{"compound": "scheelite-type TcKO4", "system": "biaxially strained by -0.8% in the (001) plane", "method": "PBEsol", "volume [Å³ per atom]": 16.6, "experiment": "unstrained TcKO4 (I41/a): volume 16.99 Å³/atom (diffraction)"}
{"compound": "neptunium hydride (NpH3)", "space_group": "#164", "method": "HSE12", "net magnetic moment [μB per atom]": 0.00}